## RuWP2 in P6_3/mmc, hexagonal
PBEsol+DMFT results
largest lasting magnetic moment of any d shell in the paramagnetic regime: 0.128 Bohr magnetons
instantaneous d-shell moment (maximum over sites): 1.431 Bohr magnetons
ratio of the quasiparticle effective mass to the band mass: 1.141

## Fe5Ni in P4/mmm, -1.5% uniaxial strain along [001]
LDA+SOC results
remark: not the ground state
electronic density of states near the Fermi level (within about 0.2 eV): 1.114 states/eV per atom
highest spin magnetic moment among all atomic sites: 2.348 Bohr magnetons
highest atom-resolved orbital moment mL in absolute value: 0.066 Bohr magnetons

## LaGaSeS in Pm
r2SCAN+D3(BJ) results
formation enthalpy: -1.7 eV/atom

## Sr3GaO in Pm-3m, cubic
HSE06 hybrid DFT results
electronic density of states near the Fermi level (within about 0.2 eV): 0.712 states/eV per atom

## SnPb3C2Ge2 in Pmm2, -0.8% biaxial strain in the (001) plane
optB88-vdW results
electronic density of states near the Fermi level (within about 0.2 eV): 0.283 states/eV per atom

## Al4BAs3Sb2 in R3m, at 2 GPa
PET-OMat-S (machine-learned potential) results
remark: without LO-TO splitting
top zone-centre optical mode: 607 cm-1

## zircon-type scandium vanadate
LAK results
remark: doubtful: it includes the strain energy of another functional's geometry
formation enthalpy: -3.2 eV/atom

## nitrogen in P6_3/mmc, hexagonal, under an applied pressure of 1 GPa
HSE06+D3 results
softest optical mode frequency at q = 0 (negative if unstable): -53.48 cm-1

## BaAu2Sn2 in I4/mmm, tetragonal
DFT (PBEsol) results
remark: without LO-TO splitting
top zone-centre optical mode: 142 cm-1

## TiIrRhIn in I-4m2, tetragonal
HSE06 hybrid DFT results
remark: without LO-TO splitting
top zone-centre optical mode: 247 cm-1

## Mg2CoAg in P4/mmm, tetragonal
DFT (PBEsol) results
incompressibility: 86 GPa

## Ca3Cd2Cu2As4 in P-3m1
PET-MAD-S 1.6+D3(BJ) (machine-learned potential) results
remark: without LO-TO splitting
top zone-centre optical mode: 234 cm-1

## ScAgSn in P6_3mc, hexagonal
DFT (PBEsol) results
remark: doubtful
c-axis Drude plasma frequency: 1.474 eV

## TaRh2Cu in Fm-3m, cubic
HISS+SOC results
electronic density of states near the Fermi level (within about 0.2 eV): 0.138 states/eV per atom

## ZrSnS2Se2 in Imm2, orthorhombic
r2SCAN meta-GGA results
remark: without LO-TO splitting
top zone-centre optical mode: 324 cm-1

## CaAl2Se4 in I-42m, tetragonal
TASK results
conduction-band effective mass: 0.36 mₑ

## Cu4SiGeS6 in Cm, monoclinic, in the Cu4SiGeSe6 lattice
DFT (PBEsol) results
remark: without LO-TO splitting
top zone-centre optical mode: 429 cm-1

## Heusler Co2FeIn in Fm-3m
HSE06 hybrid DFT results
magnetization M: 1.7 Bohr magnetons per atom

## CaMn2P2 in P2_1/m, monoclinic
r2SCAN meta-GGA results
remark: doubtful
softest optical mode frequency at q = 0 (negative if unstable): 112.3 cm-1

## HfScB4 in P6/mmm, hexagonal
mBEEF results
formation enthalpy: -0.9 eV/atom

## TiSnSe2Te2 in C2/m, monoclinic
DFT (PBEsol) results
incompressibility: 34 GPa

## NbW2Au3 in P4/mmm, tetragonal
PET-OMat-S (machine-learned potential) results
volume per atom: 17 A^3/atom

## FrRbK2OI2 in I4mm, tetragonal
DFT (PBEsol) results
formation enthalpy: -1.4 eV/atom

## LaAuNiZn in R3m, rhombohedral
r2SCAN meta-GGA results
electronic density of states near the Fermi level (within about 0.2 eV): 0.560 states/eV per atom
avg. Fermi velocity vF: 4.888 10⁵ m/s
Drude plasma energy ħω_p averaged over directions: 4.754 eV
in-plane Drude plasma frequency: 5.208 eV
c-axis Drude plasma frequency: 3.681 eV
product of resistivity and electron mean free path, averaged over directions: 13.18 10⁻¹⁶ Ω m²

## CdI2-type germanium diiodide, +0.75% (0001) biaxial strain
rVV10 results
volume per atom: 37 A^3/atom
measured: unstrained GeI2 (P-6m2): volume = 32.94 Å³/atom (diffraction)

## Ag2HgSiTe4 in I-42m, tetragonal
DFT-LDA results
incompressibility: 53 GPa

## RuGe in Pnma, orthorhombic
OFR2 results
calculated band gap: 0.0 eV
measured: RuGe (B20 cubic, P213): band gap = 0.15 eV (ceramic, electrical resistivity)

## Ti8Si5C in I-4, tetragonal
PET-OMat-S (machine-learned potential) results
volume per atom: 15 A^3/atom

## HfPtNiCu in F-43m, cubic
r2SCAN meta-GGA results
electronic density of states near the Fermi level (within about 0.2 eV): 0.569 states/eV per atom
avg. Fermi velocity vF: 5.421 10⁵ m/s

## Ti3PtCo2 in P4/mmm, tetragonal
DFT (PBEsol) results
speed of sound (shear waves, polycrystal): 2.515 km s⁻¹
θD from elastic constants: 354.7 K

## In4GaN2Sb3 in R3m, rhombohedral
HSE06 hybrid DFT results
formation enthalpy: 0.2 eV/atom

## Zr4AuSnC2 in P-6m2, hexagonal
MACE-MPA-0 (machine-learned potential) results
softest optical mode frequency at q = 0 (negative if unstable): 59.39 cm-1